First-principles data

crystal & symmetry & system & functional & remark & atomic volume [Å³/atom] & measured \\
\hline
MgCuAs & P4/nmm & - & GGA-PBEsol & - & 16.2 & volume = 16.31 Å³/atom (diffraction) \\
BaCu4As2 & Cmmm & at 5 gigapascals & r²SCAN & - & 17.3 & BaCu4As2 (R-3m) at ambient pressure: volume = 18.09 Å³/atom (diffraction) \\
TaRuCo & P63/mmc & at 9 GPa & r²SCAN & - & 13.2 & - \\
Ti3InO & Pm-3m & - & HSE & - & 14.8 & - \\
CuInAu2Sn2 & R3m & - & MACE-MPA-0 (machine-learned potential) & - & 23.2 & - \\
InSi & Cmcm & - & GGA-PBEsol & - & 21.5 & - \\
NaCdAsO4 & I-4 & - & SevenNet-l3i5 (machine-learned potential) & - & 17.3 & NaCdAsO4 (Pnma): volume = 13.66 Å³/atom (293 K, diffraction) \\
Cs3AuI2 & I4/mmm & - & GGA-PBEsol & - & 52.9 & - \\
VMoSe3Te & P3m1 & - & rVV10 & - & 22.4 & - \\
Cu2CaGeS2Te2 & Fmm2 & - & HISS & - & 24.4 & - \\
V5RuSi2 & P-4m2 & - & r2SCAN+SOC & - & 12.7 & - \\
Ti2TaLi & P4/mmm & - & GGA-PBEsol & - & 17.6 & - \\
Sr2PdAg & P4/mmm & - & GGA-PBEsol & - & 26.4 & - \\
YBS3 & C2/m & +2.25% biaxial strain in the (001) plane & r2SCAN+D3(BJ)-ATM & - & 18.4 & - \\
karrooite (MgTi2O5) & Cmcm & - & GGA-PBEsol & - & 11.3 & volume = 11.37 Å³/atom (diffraction) \\
Ir2RhAl3 & Cmmm & - & BLYP & - & 14.2 & - \\
ScNi4Ag & F-43m & - & PBEsol+U & - & 12.7 & - \\
Zn3SeTe2 & I-4m2 & - & LDA & - & 25.1 & - \\
Mo3Nb & Cmcm & - & r²SCAN & - & 16.1 & - \\
Ta2Au & Fmmm & - & GGA-PBEsol & - & 17.2 & - \\
Li3NbSe2Te2 & Cmm2 & - & GGA-PBEsol & doubtful: two programs disagree under PBEsol & 32.0 & - \\
InSnSb & P63mc & -1.2% uniaxial strain along [0001] & GGA-PBEsol & - & 28.8 & - \\
ScRuPtSn & I-4m2 & - & PET-MAD-S 1.6 (machine-learned potential) & - & 16.8 & - \\
NbRu2Ge & Fm-3m & - & r2SCAN+SOC & - & 14.6 & - \\